Crystal, Symmetry, Case, Functional, Cell volume per atom [Å³ per atom], lab value
lithium cobalt gallium oxide LiCo2GaO4, "C2/m, No. 12", +1% (001) biaxial strain, PBEsol, 9.5, -
L12 AuCu3, "Pm-3m, No. 221", -, PBE, 13.7, volume 13.08 Å³/atom (diffraction)
ordered Rb0.6Na0.4Br, "I4/mmm, No. 139", +1.5% (001) biaxial strain, r2SCAN+D3(BJ), 36.2, -
manganese phosphorus trisulfide, "C2/m, No. 12", [010] axis strained uniaxially by +1.5%, rev-vdW-DF2, 20.1, -
sodium bismuth hafnium oxide NaBiHf2O6, "P4/mmm, No. 123", -, WC, 13.5, -
scandium zirconium carbide ScZr2C3, "I4/mmm, No. 139", -, LDA, 12.3, -
hafnium molybdenum nitride HfMo2N3, "P-6m2, No. 187", +3% (10-10) biaxial strain, PET-OMat-S (machine-learned potential), 11.1, -
VNbCSi, "R3m, No. 160", -1% (0001) biaxial strain, PET-OMat-S (machine-learned potential), 12.9, -
MgV4Ru intermetallic, "I4/mcm, No. 140", -, PBE, 16.2, -
NbMn, Cmmm, -, PBE, 14.6, -
TiMo3Fe8, P3m1, -1% uniaxial strain along [0001], PET-OMat-S (machine-learned potential), 12.2, -
ordered Si0.5Ge0.3Sn0.2, "R3m, No. 160", [0001] axis strained uniaxially by +1.2%, LDA, 22.9, -
ordered Hf0.5Zr0.5O2, "P-4m2, No. 115", [001] axis strained uniaxially by +2%, PBE, 11.6, -
GeWO5, "I4mm, No. 107", pressure: 4 GPa, PBE, 16.1, -
scandium copper selenide ScCu3Se3, "R-3, No. 148", +3% (0001) biaxial strain, PBEsol, 18.6, -
cadmium mercury beryllium sulfide CdHgBe2S4, "P3m1, No. 156", [0001] axis strained uniaxially by -1.5%, PBEsol, 19.1, -